Computed values

DFT-r2SCAN run on tetragonal spinel Cu2GeO4, Ga_Ge, 1/4 substitution finished: calculated largest energy gap near the Fermi level = 0.650 eV, calculated energy of the lowest unoccupied state relative to the highest occupied state = 0.000 eV
DFT-HSE06 run on S6Se2Sn3V (Cm, #8) finished: calculated largest energy gap near the Fermi level = 0.889 eV, calculated energy of the lowest unoccupied state relative to the highest occupied state = 0.889 eV, largest local magnetic moment (spin contribution) = 1.104 μB
DFT (LDA) run on Al7P3As4 (R3m), neutral As vacancy (site 4 of 4), 42-atom cell (remark: doubtful) finished: calculated largest energy gap near the Fermi level = 0.591 eV
DFT-HSE06 run on orthorhombic BaSi2 (Pnma), F substituting for Si (site 1 of 3), 6.25% F (remark: doubtful: the cells may differ in a second way, such as a distortion that only some of them made, so their differences needn't come from the stated change) finished: calculated largest energy gap near the Fermi level = 0.506 eV, calculated energy of the lowest unoccupied state relative to the highest occupied state = 0.000 eV; vs experimental value: undoped BaSi2 (orthorhombic BaSi2 type, Pnma): band gap = 1.3 eV (300 K, indirect)
DFT-r2SCAN run on BaGa2Se2Te2 (Cccm, #66), V_Te⁰, 42-atom supercell finished: calculated largest energy gap near the Fermi level = 1.364 eV, calculated energy of the lowest unoccupied state relative to the highest occupied state = 1.364 eV
TASK run on BaLaNbO6Zn (P1, #1) finished: calculated largest energy gap near the Fermi level = 4.175 eV, calculated energy of the lowest unoccupied state relative to the highest occupied state = 4.175 eV
DD-PBE0 run on strontium hexafluorogermanate (R-3, #148), V_F⁰, 32-atom supercell (remark: doubtful) finished: calculated largest energy gap near the Fermi level = 5.680 eV
HSE06@PBE run on Pb3Sn2SeTe4 (Cm), neutral Se-on-Sn antisite (site 2 of 2), 30-atom cell finished: calculated largest energy gap near the Fermi level = 0.536 eV, calculated energy of the lowest unoccupied state relative to the highest occupied state = 0.536 eV
DFT-HSE06 run on MgO2V (C2/m, #12), Y_Mg, 1/8 substitution (remark: doubtful: the moment doesn't fit the electron count, so bands are partly filled on this k-mesh) finished: calculated largest energy gap near the Fermi level = 1.010 eV, calculated energy of the lowest unoccupied state relative to the highest occupied state = 0.000 eV, net spin magnetic moment per cell = 0.750 μB, largest local magnetic moment (spin contribution) = 2.584 μB
DFT-HSE06 run on Ca2HgI4 (R-3m, #166), Ca_I⁰ (site 1 of 2), 28-atom supercell (remark: doubtful) finished: calculated largest energy gap near the Fermi level = 1.391 eV, net spin magnetic moment per cell = 1 μB
B3LYP run on Hf3S5Se3Zr (P3m1, #156), S_Se⁰ (site 3 of 3), 36-atom supercell finished: calculated largest energy gap near the Fermi level = 1.429 eV, calculated energy of the lowest unoccupied state relative to the highest occupied state = 1.429 eV
DFT (LDA) run on CrF6InSc (C2, #5), V_F⁰ (site 3 of 3), 27-atom supercell finished: calculated largest energy gap near the Fermi level = 0.778 eV, calculated energy of the lowest unoccupied state relative to the highest occupied state = 0.778 eV
GW (G0W0 from HSE06) run on Cu3PSe4 (Pmn21), Nb substituting for Cu (site 1 of 2), 1 in 12 finished: calculated largest energy gap near the Fermi level = 0.504 eV, calculated energy of the lowest unoccupied state relative to the highest occupied state = 0.504 eV; vs experimental value: Cu3PSe4 (Pmn21): optical gap = 1.4 eV (at room temperature, by diffuse reflectance, on a powder)
HSEsol run on MgHgSe2 (Pmn21), neutral Se vacancy (next to 3 Hg and 1 Mg), 32-atom cell finished: calculated largest energy gap near the Fermi level = 1.760 eV, calculated energy of the lowest unoccupied state relative to the highest occupied state = 1.760 eV
r²SCAN+D3(BJ) run on Ga2InSe2Te (P1, #1) finished: calculated largest energy gap near the Fermi level = 0.923 eV, calculated energy of the lowest unoccupied state relative to the highest occupied state = 0.923 eV
r²SCANh run on Hf4SSe9Zr (P3m1, #156), Zr_Hf⁰ (site 2 of 4), 45-atom supercell finished: calculated largest energy gap near the Fermi level = 1.244 eV, calculated energy of the lowest unoccupied state relative to the highest occupied state = 1.244 eV
HSE12s run on InN2Sc (R3m, #160), Si_N (site 1 of 8), 1/24 substitution finished: calculated largest energy gap near the Fermi level = 0.534 eV, calculated energy of the lowest unoccupied state relative to the highest occupied state = 0.000 eV, net spin magnetic moment per cell = 1 μB, largest local magnetic moment (spin contribution) = 0.342 μB
r²SCAN+rVV10 run on Al4AsIn2P5 (P3m1, #156) finished: calculated largest energy gap near the Fermi level = 1.685 eV, calculated energy of the lowest unoccupied state relative to the highest occupied state = 1.685 eV
DFT-HSE06 run on titanium trisulphide (P21/m, #11), Ni_S (site 2 of 3), doped with 8.33% nickel finished: calculated largest energy gap near the Fermi level = 0.658 eV, calculated energy of the lowest unoccupied state relative to the highest occupied state = 0.658 eV; vs experimental value: undoped TiS3 (P21/m): band gap = 0.9 eV (77 K, photocurrent spectroscopy)
DFT-PBEsol run on α-silver gallate (R-3m, #166) finished: calculated largest energy gap near the Fermi level = 0.643 eV, calculated energy of the lowest unoccupied state relative to the highest occupied state = 0.643 eV; vs experimental value: optical gap = 2.4 eV (powder, optical onset)
DFT-r2SCAN run on double perovskite La2MgO6Zr, Ba_La, 1/8 substitution finished: calculated largest energy gap near the Fermi level = 4.710 eV, calculated energy of the lowest unoccupied state relative to the highest occupied state = 0.000 eV
PBEsol0 run on cadmium titanium oxide (Pmc21, #26), In_Ti, 1/8 substitution finished: calculated largest energy gap near the Fermi level = 3.588 eV, calculated energy of the lowest unoccupied state relative to the highest occupied state = 0.932 eV, net spin magnetic moment per cell = 1 μB, largest local magnetic moment (spin contribution) = 0.431 μB; vs experimental value: undoped CdTiO3 (Pnma): band gap = 2.8 eV (powder, diffuse reflectance)
DFT-HSE06 run on cubic tricobalt tetraoxide, O_i⁰, 28-atom supercell finished: calculated largest energy gap near the Fermi level = 3.001 eV, calculated energy of the lowest unoccupied state relative to the highest occupied state = 3.001 eV, net spin magnetic moment per cell = 0.000 μB, largest local magnetic moment (spin contribution) = 2.531 μB
DFT-HSE06 run on orthorhombic perovskite zinc metagermanate, Ti_Ge, doped with 25% titanium finished: calculated largest energy gap near the Fermi level = 4.470 eV, calculated energy of the lowest unoccupied state relative to the highest occupied state = 4.470 eV